Ba3SrNb2O9 in P-3m1
functional: PBEsol
calculated widest band gap in the vicinity of the Fermi level: 3.062 eV
calculated electronic gap between occupied and empty levels: 3.062 eV

HP3-silicon(IV) sulfide, silicon-site nickel, site fraction 1/8
functional: HSE06
calculated widest band gap in the vicinity of the Fermi level: 2.296 eV
calculated electronic gap between occupied and empty levels: 0.997 eV
total magnetization of the cell: 2 μ_B
highest spin moment of any atom: 1.127 μ_B

Sn3Ge5Se5Te3 in Cm
functional: HSE06
calculated widest band gap in the vicinity of the Fermi level: 0.965 eV
calculated electronic gap between occupied and empty levels: 0.965 eV

Al4 O8 Ti1 in No. 12, aluminum-site lead (4-fold site), site fraction 1/12
functional: HISS
calculated widest band gap in the vicinity of the Fermi level: 2.453 eV
calculated electronic gap between occupied and empty levels: 1.716 eV
total magnetization of the cell: 1 μ_B
highest spin moment of any atom: 0.176 μ_B

kagome-staircase nickel orthovanadate, nickel-site bismuth (site 1 of 2), site fraction 1/6
functional: DD-RSH-CAM
calculated widest band gap in the vicinity of the Fermi level: 1.647 eV
calculated electronic gap between occupied and empty levels: 0.416 eV
total magnetization of the cell: 9 μ_B
highest spin moment of any atom: 1.846 μ_B
expt.: undoped Ni3V2O8 (Kagome staircase, commensurate antiferromagnetic state, Cmce): band gap = 2.35 eV (single crystal, 1.6 K, optical absorption)

AgCuFe2O4 in P-6m2, neutral O vacancy (3-fold site), 32-atom cell
functional: r2SCANh
remark: doubtful
calculated widest band gap in the vicinity of the Fermi level: 0.564 eV

ordered Sc0.625In0.375N in No. 47
functional: rMS-RPBEl
calculated widest band gap in the vicinity of the Fermi level: 1.020 eV
calculated electronic gap between occupied and empty levels: 1.020 eV

Na1 O2 Rb5 Te1 in No. 123, neutral tellurium vacancy, supercell of 36 atoms
functional: DD-RSH-CAM
calculated widest band gap in the vicinity of the Fermi level: 1.478 eV
total magnetization of the cell: 0.000 μ_B
highest spin moment of any atom: 0.000 μ_B

ordered Cd0.5Zn0.5Se0.5Te0.5 in No. 24
functional: HSE06
calculated widest band gap in the vicinity of the Fermi level: 1.595 eV
calculated electronic gap between occupied and empty levels: 1.595 eV

Cd2 S6 Te1 Zn5 in No. 160
functional: PBE0
calculated widest band gap in the vicinity of the Fermi level: 1.738 eV
calculated electronic gap between occupied and empty levels: 1.738 eV

O5 Pb3 Ti1 in No. 4
functional: HSE06
calculated widest band gap in the vicinity of the Fermi level: 3.602 eV
calculated electronic gap between occupied and empty levels: 3.602 eV

S7 Se1 Sn3 Ti1 in No. 160
functional: PBEsol
calculated widest band gap in the vicinity of the Fermi level: 0.302 eV
calculated electronic gap between occupied and empty levels: 0.302 eV